With SevenNet-l3i5 (machine-learned potential), we obtain for ordered Mg0.5Cd0.25Zn0.25Te (R3m, rhombohedral) (remark: without LO-TO splitting) a highest optical phonon frequency at Γ of 246 1/cm. Calculations on brownmillerite-type Sr2In2O5 (+1% strain applied along the [001] axis) with GGA-PBEsol (remark: without LO-TO splitting) yield a highest optical phonon frequency at Γ of 655 1/cm. Calculations on Mg2Cu3In (Cmmm, orthorhombic) with GGA-PBEsol (remark: without LO-TO splitting) yield a highest optical phonon frequency at Γ of 290 1/cm. With r2SCAN meta-GGA, we obtain for InGa3BBi5 (R3m, rhombohedral) (cell parameters taken from InGa3BSb5) (remark: without LO-TO splitting) a highest optical phonon frequency at Γ of 523 1/cm. Calculations on BiGaO3 (Cm) (at 9 GPa) with r2SCAN meta-GGA (remark: without LO-TO splitting) yield a highest optical phonon frequency at Γ of 690 1/cm. With HSE06 hybrid DFT, we obtain for ZnIn2S2Se2 (P1, triclinic) (pressurized to 4 GPa) (remark: without LO-TO splitting) a highest optical phonon frequency at Γ of 338 1/cm. With MACE-MPA-0 (machine-learned potential), we obtain for LaYPdGa (Amm2, orthorhombic) (remark: doubtful: it relaxed to a cell whose proportions differ from the given one's by over 8%; without LO-TO splitting) a highest optical phonon frequency at Γ of 145 1/cm. Calculations on CsCl-type PdIn (uniaxial [111] strain of +2.25%, laterally clamped) with GGA-PBEsol (remark: without LO-TO splitting) yield a highest optical phonon frequency at Γ of 142 1/cm. With PET-MAD-S 1.6 (machine-learned potential), we obtain for RuPt (Pm-3m, cubic) (remark: without LO-TO splitting) a highest optical phonon frequency at Γ of 149 1/cm. With GGA-PBEsol, we obtain for GaBP2 (P3m1) (remark: without LO-TO splitting) a highest optical phonon frequency at Γ of 727 1/cm. With r2SCAN meta-GGA, we obtain for silicon dioxide (SiO2) (Cc, monoclinic) (ε_biax = +1.6% in the (010) plane, all other strains zero) (remark: without LO-TO splitting) a highest optical phonon frequency at Γ of 1248 1/cm. Measurements on unstrained SiO2 (rutile (stishovite), P42/mnm) find a highest zone-centre phonon of 967 cm⁻¹ (Raman scattering). Calculations on YAg (Cmcm) with optB88-vdW (remark: without LO-TO splitting) yield a highest optical phonon frequency at Γ of 148 1/cm.